Simulation summary

r2SCAN gives BeCd2SeTe2 in P3m1 (remark: doubtful: it includes the strain energy of another functional's geometry) a heat of formation of -0.46 eV/atom. r2SCAN gives Y3GaInN5 in Imm2 (remark: doubtful) an average electronic part of the relative permittivity of 9.191 and a long-wavelength index of refraction (isotropic average) of 3.032. r2SCAN gives RbK2Ag3Sb2 in R-3m a calculated density of 4.772 g/cm³, a mean nearest-neighbour distance of 3.094 Å, an a of 6.201 Å, a c of 22.91 Å, a mean interatomic distance between potassium and its 14 nearest neighbouring atoms of 3.750 Å and a mean interatomic distance between rubidium and its 14 nearest neighbouring atoms of 4.037 Å. TM predicts that CdGaAlSTe2Se in P1 has a heat of formation of -0.55 eV/atom. PBEsol predicts that V3Nb in P4/mmm (remark: doubtful) has an ab-plane electron-phonon resistivity at 300 K of 33.77 μΩ·cm, a ρ_c (phonon-limited, 300 K) of 32.39 μΩ·cm, a λ of 1.772 and an electron mean free path λ (300 K) of 1.340 nm. r2SCAN predicts that CoCu3 in C2/m has a magnetization M of 0.46 μB per atom. HSE06 predicts that YTaN2 in R-3m has an elastic-constant Debye temperature T_D of 565.8 K. PBEsol gives MoN2 (molybdenum dinitride) in P-6m2 (ε_biax = +1.5% in the (0001) plane) a V/N of 9.5 A^3/atom. rVV10 gives GeAsSe in C2/m a V/N of 25.9 A^3/atom. When GeAsSe (Pnna) is measured, the volume is 24.94 Å³/atom (diffraction). LDA predicts that MgPbSn2Te4 in P2/m (ε_biax = +3% in the (001) plane) has a calculated energy gap of 0.00 eV. HSE06 gives W2Nb in Cmcm a density of states N(E) averaged over approximately E_F ± 0.2 eV of 0.361 states/eV per atom. PBEsol predicts that TiAu4 in I4/mmm has a calculated density of 15.52 g/cm³, a mean nearest-neighbour distance of 2.728 Å, an a of 6.861 Å, a c of 3.800 Å and a mean Ti-site bond distance (CN = 8) of 2.728 Å. vdW-DF3-opt1 predicts that ZrHfNbN3 in P3m1 has a V/N of 11.4 A^3/atom. r2SCAN gives YLaRu2Sn2 in P4mm (at the lattice parameters of CaLaRu2Sn2) a bulk resistivity at room temperature of 60.0 μΩ·cm. r2SCAN gives Mg5S3Te2 in I-4m2 a directionally averaged hole effective mass (harmonic mean) of 0.726 m_0. r2SCAN predicts that In3GaP4 in R-3m has a V/N of 19.7 A^3/atom.